| Formula | Space group | Case | Theory | Remark | Result | experiment |
|---|---|---|---|---|---|---|
| beta-trisilicon tetranitride(0001) surface | No. 176 | 4.4 Å slab | DFT-r2SCAN | doubtful: it includes the strain energy of another functional's geometry | surface energy 3.20 J/m² | Si3N4 (phase not stated): mean surface energy = 1.8 J/m² (powder, clean, not oxidised) |
| MnNiAlSi | F-43m | (110) surface, 4.0 Å film | MACE-MPA-0 (machine-learned potential) | - | surface energy 1.19 J/m² | - |
| fluorite calcium difluoride | - | lanthanum substitutional on calcium, 1-in-8 replacement | DFT-PBE | - | net spin moment of the cell 0.926 μB; largest spin moment on one atom 0.240 μB | - |
| AlCu2GaO4 | No. 164 | - | MS2 | - | theoretical widest gap near the Fermi level 1.161 eV; theoretical gap between filled and empty levels 1.161 eV | CuAl0.5Ga0.5O2 (alloy, R-3m): band gap = 2.84 eV (optical absorption) |
| GeNi8Si3 | No. 6 | - | revTPSS | - | density of states within about 0.4 eV of the Fermi level 0.431 states/eV per atom | - |
| S4SnZr | No. 74 | selenium substitutional on sulfur (next to 1 Sn and 2 Zr), 1-in-16 replacement | DFT (LDA) | - | theoretical widest gap near the Fermi level 0.203 eV; theoretical gap between filled and empty levels 0.203 eV | - |
| CHfN2Nb2 | No. 44 | - | PET-OMat-S (machine-learned potential) | - | lowest optical phonon at the zone centre (negative if imaginary) 107.3 cm⁻¹ | - |
| GaInN4Sc2(010) surface | No. 11 | 7.9 Å slab | DFT-PBEsol | - | theoretical smallest direct gap 0.721 eV | - |
| GaAlAsSb | R3m | neutral Al-on-As antisite, 28-atom cell, from the pure elements | SCAN | doubtful: it includes the strain energy of another functional's geometry | formation energy 2.88 eV | - |
| Ta6SnSi | Pm-3 | - | LAK | - | theoretical band gap 0.00 eV | - |
| CoGa | - | (110) slab, approximately 12 Å thick, with Hf on the outermost Ga sites | DFT-PBEsol | - | net magnetic moment 0.00 μB per atom | - |
| N5Sc4Y | No. 87 | neutral missing nitrogen atom (next to 4 Sc and 2 Y), 40-atom host supercell, chemical potentials taken from the elemental phases | DFT-PBEsol | - | formation energy 3.22 eV | - |
| dilithium oxide (Li2O) | No. 225 | (111)-oriented surface, 13.2 Å slab | HSE06@PBE | - | theoretical smallest direct gap 4.323 eV | - |
| BiIn2P | No. 160 | - | DFT-PBEsol | - | formation energy 0.00 eV per atom | - |
| Al2AsGaP2(11-20) surface | No. 156 | 5.9 Å slab | DFT-PBE | - | ionization potential 5.30 eV | - |
| InF3 | R-3c | Sn substituting for In, 1 in 8 | DFT-PBE | - | lattice constant a 5.591 Å; lattice constant c 14.68 Å; change in volume per atom 2.066 % | - |